DFT results

DFT (PBEsol) run on hexagonal trirubidium antimonide(0001) slab in P6₃/mmc, no. 194, thickness t = 5.6 Å finished: electron affinity = 1.75 eV; vs experiment: Rb3Sb (cubic): electron affinity 1.2 eV (p-type photocathode)
DFT (PBEsol) run on SiC in P63/mmc, (10-10) surface, 4.9 Å film finished: electron affinity = 5.77 eV; vs experiment: SiC (4H, P63mc): electron affinity 3.2 eV
optB88-vdW run on ferroelectric orthorhombic zirconium oxide(100) slab, thickness t = 10.5 Å finished: electron affinity = 3.84 eV; vs experiment: ZrO2 (phase not stated): electron affinity 2.5 eV
HSE06@PBE run on orthorhombic germanium(II) sulfide, free-standing 2D crystal, 3-layer finished: electron affinity = 3.27 eV; vs experiment: GeS (Pnma): electron affinity 4.11 eV (photoemission ionisation energy minus band gap)
DFT (r2SCAN) run on ordered MoS₁.₅Se₀.₅, free-standing 2D crystal finished: electron affinity = 4.28 eV
hybrid DFT (HSE06) run on rhombohedral ordered Si₀.₅Ge₀.₂₅Sn₀.₂₅(112̄0) slab in R3m, no. 160, 8.2 Å film with H-terminated surfaces finished: electron affinity = 3.13 eV
HSE06@PBE run on orthorhombic MgZn₂O₃(010) slab in Imm2, no. 44, thickness t = 4.9 Å finished: electron affinity = 3.83 eV
DFT (r2SCAN) run on orthorhombic Cs₂PdPt₂Se₄(110) slab in Fmmm, no. 69, thickness t = 5.7 Å (remark: doubtful: the cells may differ in a second way, such as a distortion that only some of them made, so their differences needn't come from the stated change) finished: electron affinity = 3.06 eV
PBE+D3(BJ) run on ferroelectric sodium nitrite(110) slab, thickness t = 14.8 Å finished: electron affinity = 3.31 eV
PBE+D3(BJ) run on InGaPAs in R3m, (11-20) surface, 12.4 Å film finished: electron affinity = 4.12 eV
DFT (r2SCAN) run on rhombohedral ordered In₀.₅Ga₀.₅Te(112̄0) slab in R3̄m, no. 166, thickness t = 8.6 Å finished: electron affinity = 4.88 eV
HSE06@PBE run on AlN (aluminium nitride), (101̄0) slab, thickness t = 8.1 Å finished: electron affinity = 2.66 eV; vs experiment: AlN (P63mc): electron affinity 1.9 eV